Computed values

At the r2SCAN+D3(BJ) level, C6H6Br2N2O (space group P-1) shows a formation energy of -0.25 eV/atom.

Experiment gives BiTe (P-3m1) a formation enthalpy of -34 kJ/mol (298 K, EMF of concentration cells). At the DFT (LDA) level, BiTe (bismuth monotelluride) (space group F-43m, cubic) shows a formation energy of 0.29 eV/atom.

According to DFT-r2SCAN, AuSbO₂ (space group R-3m, rhombohedral) (remark: doubtful) has a formation energy of 0.00 eV/atom.

According to DFT-HSE06, AlGaPSb (space group Pm, monoclinic) (remark: doubtful: it includes the strain energy of another functional's geometry) has a formation energy of -0.36 eV/atom.

At the vdW-DF3-opt1 level, CaAu₂Se₂ (space group P-3m1, trigonal) (remark: doubtful: it includes the strain energy of another functional's geometry) shows a formation energy of -0.64 eV/atom.

According to r2SCAN+D4, C12H10Se2 (space group P21/c) has a formation energy of 0.16 eV/atom.

At the DFT-r2SCAN level, YPd₂Zn (space group Pmma, orthorhombic) shows a formation energy of -0.71 eV/atom.

According to DFT-r2SCAN, Cd₂Mg₄S₅Se (space group P3m1, trigonal) has a formation energy of -1.34 eV/atom.